PBE+D3(BJ) gives Cd2 I6 Pb1 (R3m) a lattice constant a of 4.323 Å, a lattice constant c of 62.26 Å, a density of 5.901 g/cm³ and a mean distance to the nearest neighbour of 3.082 Å.
PBEsol+U predicts that BaPbSn2O6 (P4/mmm) has an electron effective mass of 0.20 m_e.
PBEsol gives O10 Ta3 V1 (Pm) (+1.6% (001) biaxial strain) a computed band gap of 1.38 eV.
PET-OMat-S (machine-learned potential) predicts that Cd3SSeTe (P3m1) has a shear modulus (Hill average) of 15.02 GPa, a Young's modulus (Hill average) of 40.29 GPa, an elastic constant C11 of 62.53 GPa, an elastic constant C12 of 33.78 GPa, an elastic constant C13 of 29.09 GPa and an elastic constant C33 of 72.30 GPa.
PBE gives Co1 O6 Sc2 Zr1 (Fm-3m) a formation energy of -2.17 eV/atom.
In experiments on unstrained Al2O3 (C2/m), the volume is 9.37 Å³/atom (diffraction). PET-OMAD-S (machine-learned potential) gives theta-alumina (+0.5% axial strain in the [010] direction) a volume of 9.5 Å³/atom.
When ZrO2 (tetragonal, P42/nmc) is measured, the smallest direct gap is 5.87 eV (film, nanostructure, 5 nm layers in Al2O3 nanolaminate, Al2O3 absorption subtracted, optical transmission and reflection). PBE0@PBE gives tetragonal zirconia (+0.5% axial strain in the [110] direction) a computed smallest direct gap of 6.840 eV.
PBEsol gives Ge3 Si3 V1 W2 (Cm) (-4.5% (001) biaxial strain) a computed band gap of 0.00 eV.
r²SCAN predicts that O9 Rb1 Si3 V1 (P-6c2) has a magnetic moment of 0.00 μB/atom.
PBEsol predicts that Nb1 Si5 Ta1 W2 (Cm) has a formation energy of -0.35 eV/atom.
PBEsol predicts that ditantalum nitride (P-31m) has a density of states within about 0.2 eV of the Fermi level of 0.357 states/eV per atom.
PBE predicts that Co1 Si2 Zr1 (P4/mmm) has a density of states within about 0.2 eV of the Fermi level of 0.648 states/eV per atom and a mean Fermi velocity of 3.862 10⁵ m/s.